{"compound": "RbHf3N4", "space_group": "P-6m2, No. 187", "method": "r2SCAN", "bulk modulus K [GPa]": 164}
{"compound": "CsTi2As2O", "space_group": "Amm2, No. 38", "method": "r2SCAN", "atomic volume [Å^3/atom]": 23.8}
{"compound": "antiperovskite La3AlN", "space_group": "Pm-3m", "method": "r2SCAN", "atomic volume [Å^3/atom]": 26.5}
{"compound": "BaCo2Si2", "space_group": "I4/mmm, No. 139", "method": "r2SCAN", "bulk modulus K [GPa]": 78}
{"compound": "LuBiO4", "space_group": "Cmmm", "method": "r2SCAN+rVV10", "E_f [eV atom⁻¹]": -2.22}
{"compound": "TaRu2Al2", "space_group": "I4/mmm", "system": "(001) surface", "method": "the study of adsorption in HSE06+D4 (starting from r2SCAN's structures)", "H* adsorption energy ΔE_ads (hybrid DFT, HSE06+D4) [eV]": -0.69, "CO adsorption energy (HSE06+D4) [eV]": -1.79, "HSE06-D4 adsorption energy of H relative to that of CO [eV]": 1.10}
{"compound": "ZrCo4Cd", "space_group": "F-43m, No. 216", "method": "r2SCAN", "magnetic moment per atom [Bohr magnetons per atom]": 0.97}
{"compound": "KSr4P2I3", "space_group": "R-3m, No. 166", "method": "r2SCAN", "calculated bandgap [eV]": 2.07}
{"compound": "Ti2TaNb2O7(PO4)3", "space_group": "P2/c, No. 13", "method": "r2SCAN", "E_f [eV atom⁻¹]": -2.83}
{"compound": "Sc4P3", "space_group": "I-43d", "system": "(332) surface", "method": "r2SCAN", "surface formation energy [J/m²]": 1.41}
{"compound": "Fe6Ga", "space_group": "R-3m, No. 166", "method": "r2SCAN", "atomic volume [Å^3/atom]": 11.9}
{"compound": "AlSi4C4N", "space_group": "Cmc21", "method": "r2SCAN", "calculated bandgap [eV]": 2.89}
{"compound": "Cu5ZnSe4", "space_group": "P-4", "system": "(001) surface, slab: large", "method": "r2SCAN", "Ead of H using r²SCAN [eV]": 0.32, "CO adsorption energy using the regularized-restored SCAN (r²SCAN) functional [eV]": -0.95, "atomic hydrogen adsorption energy minus CO adsorption energy from the r²SCAN meta-GGA [eV]": 1.27}
{"compound": "Zr4NbAgIn2", "space_group": "I4/mcm, No. 140", "method": "r2SCAN", "atomic volume [Å^3/atom]": 21.5}
{"compound": "Y3MgNi2Bi4", "space_group": "R3m", "method": "HSE06+D3", "crystallographic density Dx [g/cm^3]": 8.63}
{"compound": "Ba2YNbO6", "space_group": "Fm-3m", "method": "PBEsol", "magnetic moment per atom [Bohr magnetons per atom]": 0.00}
{"compound": "ZnBeGeSiN4(230) slab", "space_group": "Pc, No. 7", "method": "r2SCAN", "remark": "may be polar", "surface formation energy [J/m²]": 2.17}
{"compound": "MnW6O12(3-1-21) slab", "space_group": "R-3, No. 148", "method": "r2SCAN", "surface formation energy [J/m²]": 1.52}
{"compound": "Li2Ta5Ru3Ir3Al2Sn3", "space_group": "C2", "system": "(110) surface", "method": "r2SCAN", "remark": "may be polar", "surface formation energy [J/m²]": 2.18}
{"compound": "SrCu2O2", "space_group": "I41/amd, No. 141", "system": "N_O", "method": "the study of a defect in HSE06 (with r2SCAN's lattice and size correction)", "EA − E_VBM of the defect (HSE06) [eV]": 1.14, "depth of the deepest CTL from the closest band edge (HSE06 hybrid functional) [eV]": 1.14}
{"compound": "Cs4MgCd5Te2S6", "space_group": "P21, No. 4", "method": "r2SCAN+rVV10", "shear modulus [GPa]": 11, "E-modulus [GPa]": 29}
{"compound": "Cs2Mg2PtTiSb2O12", "space_group": "P21/m", "system": "no spin", "method": "r2SCAN", "calculated smallest direct band-gap energy Eg,dir [eV]": 2.22}
{"compound": "Ti4Al2Bi", "space_group": "P4/mmm, No. 123", "method": "r2SCAN", "crystallographic density Dx [g/cm^3]": 6.01, "formation energy with respect to competing phases [meV atom⁻¹]": 24, "cohesive energy per atom [eV atom⁻¹]": 4.37, "density of states at the Fermi level [per eV per atom]": 0.72}
{"compound": "NiMoPS2", "space_group": "P3m1, No. 156", "method": "r2SCAN", "E_f [eV atom⁻¹]": -0.57}
{"compound": "CoPdPt", "space_group": "R3m, No. 160", "method": "r2SCAN", "atomic volume [Å^3/atom]": 14.0}
{"compound": "LiCuCdGeS4", "space_group": "Pc, No. 7", "method": "r2SCAN", "atomic volume [Å^3/atom]": 20.5}
{"compound": "K2Mg7Sn2As8", "space_group": "P-4m2", "system": "(001) surface", "method": "r2SCAN+rVV10", "surface formation energy [J/m²]": 0.23}
{"compound": "Pr2PdSn6(131) slab", "space_group": "Cmmm, No. 65", "method": "r2SCAN", "surface formation energy [J/m²]": 0.82}
{"compound": "Ta2VO6", "space_group": "P42/mnm", "method": "r2SCAN+U", "atomic volume [Å^3/atom]": 11.6, "measured": "volume = 11.05 Å³/atom (diffraction)"}
{"compound": "Sr2Nb2O7", "space_group": "P41212, No. 92", "method": "r2SCAN+rVV10", "crystallographic density Dx [g/cm^3]": 5.23, "cohesive energy per atom [eV atom⁻¹]": 6.58, "measured": "Sr2Nb2O7 (Cmc21): density = 5.1 g/cm³ (X-ray density)"}
{"compound": "Ca3La2Sb3O14", "space_group": "C2/m", "method": "r2SCAN", "atomic volume [Å^3/atom]": 13.7}
{"compound": "AlSiTe", "space_group": "R-3m, No. 166", "method": "the study of doping limits (r2SCAN+rVV10, against HSE06's band edges)", "p-type doping limit relative to the valence band maximum [eV]": -0.63, "upper limit of the Fermi level under n-type doping, measured down from the CBM [eV]": 0.39}